Calculated properties

- MgP<sub>2</sub>Sn [P4<sub>1</sub>2<sub>1</sub>2, #92]: r2SCAN E<sub>f</sub> -0.35 eV/atom
- LaN<sub>2</sub>Zr [Fd-3m, #227]: r2SCAN E<sub>f</sub> -1.73 eV/atom
- Ac<sub>2</sub>Cu<sub>2</sub>O<sub>5</sub> [Pbam, #55]: r²SCAN+U E<sub>f</sub> -2.45 eV/atom
- BaSr2UO6 [Pc]: HSE06 E<sub>f</sub> -3.21 eV/atom
- F<sub>9</sub>Ge<sub>4</sub>O<sub>3</sub> [R3, #146]: r²SCAN+rVV10 E<sub>f</sub> -2.20 eV/atom
- Bi<sub>4</sub>Nb<sub>13</sub>O<sub>13</sub>Ta<sub>6</sub> [P4mm, #99]: r2SCAN E<sub>f</sub> -1.52 eV/atom
- Ti4In2CN [P-3m1]: PBEsol E<sub>f</sub> -0.99 eV/atom
- Mg<sub>5</sub>Pd<sub>5</sub>Sb [R3m, #160]: r²SCAN+rVV10 E<sub>f</sub> -0.63 eV/atom
- CI<sub>6</sub>La<sub>3</sub> [P-1, #2]: r2SCAN E<sub>f</sub> -1.57 eV/atom
- PdSe<sub>3</sub>Si [C2/m, #12]: r²SCAN+rVV10 E<sub>f</sub> -0.46 eV/atom
- C<sub>5</sub>Cl<sub>4</sub>Hf<sub>7</sub> [P-3m1, #164]: r2SCAN E<sub>f</sub> -1.44 eV/atom
- L21 Co<sub>2</sub>GaTa: r2SCAN E<sub>f</sub> -0.37 eV/atom
- GeTe [R-3m, #166]: r2SCAN E<sub>f</sub> -0.06 eV/atom; vs measured: GeTe (R3m): formation enthalpy -49.5 kJ/mol (powder, 298 K)
- MgInAlO4 [P2/m]: r2SCAN E<sub>f</sub> -2.70 eV/atom
- H<sub>6</sub>Mg<sub>2</sub>Ti [P-3m1, #164]: r2SCAN E<sub>f</sub> -0.31 eV/atom
- CuFe2S3 [Cmc21]: r2SCAN E<sub>f</sub> -0.51 eV/atom
- Ag<sub>5</sub>InMg<sub>2</sub>Nb<sub>2</sub> [P4mm, #99]: PBEsol E<sub>f</sub> -0.04 eV/atom
- Zn2GeO4 [P4122]: r2SCAN E<sub>f</sub> -1.75 eV/atom
- Ag<sub>3</sub>B<sub>5</sub>O<sub>9</sub> [C2, #5]: HSE06 E<sub>f</sub> -1.87 eV/atom
- Ag<sub>4</sub>Ni<sub>3</sub>O<sub>8</sub> [C2/m, #12]: r²SCAN+U+rVV10 E<sub>f</sub> -0.48 eV/atom
- CsNb6S8 [P-6]: PBEsol E<sub>f</sub> -1.28 eV/atom
- Al<sub>2</sub>BeC<sub>2</sub> [P-4m2, #115]: r2SCAN E<sub>f</sub> -0.11 eV/atom
- CaHfF6 [Fm-3m]: r²SCAN+rVV10 E<sub>f</sub> -4.14 eV/atom
- Ag<sub>2</sub>CdSiTe<sub>4</sub> [Pmn2<sub>1</sub>, #31]: r2SCAN E<sub>f</sub> -0.23 eV/atom